Calculated properties

Formula; Symmetry; System; Functional; Result; observed
α-SnSe; Pnma; on the r2SCAN+rVV10 structure; G₀W₀@r2SCAN; calculated band gap 1.28 eV; band gap = 0.9 eV (orthorhombic GeS type)
tetraberyllium boride; P4/nmm; -; vdW-DF3-opt2; volume 7.8 Å³/atom; volume = 8.00 Å³/atom (diffraction)
matlockite-type bismuth oxybromide; -; -; HSE; calculated least direct gap 3.75 eV; smallest direct gap = 3.0 eV (293 K, optical absorption)
C15 HfCo2; Fd-3m; -; optB86b-vdW; volume 13.2 Å³/atom; volume = 13.68 Å³/atom (diffraction)
β-GeS2; P21/c; -; GGA-PBEsol; energy of formation -0.33 eV/atom; formation enthalpy = -125 kJ/mol (at 298 K, by fluorine bomb calorimetry)
GdPd; Cmcm; -; HSEsol; "lattice constant a 3.733 Å; lattice constant b 10.423 Å; lattice constant c 4.589 Å"; a = 3.736, b = 10.55, c = 4.548 Å (diffraction, on the paper's own axes)
BaV2O6·H2O; P212121; -; rVV10; "elastic constant C33 35.1 GPa; elastic constant C44 15.8 GPa; elastic constant C66 26.2 GPa"; -
EuZnGeS4; Fddd; -; GGA-PBE; "lattice constant a 12.274 Å; lattice constant b 20.475 Å; lattice constant c 20.523 Å"; a = 12.234, b = 20.398, c = 20.682 Å (296 K, diffraction, on the paper's own axes)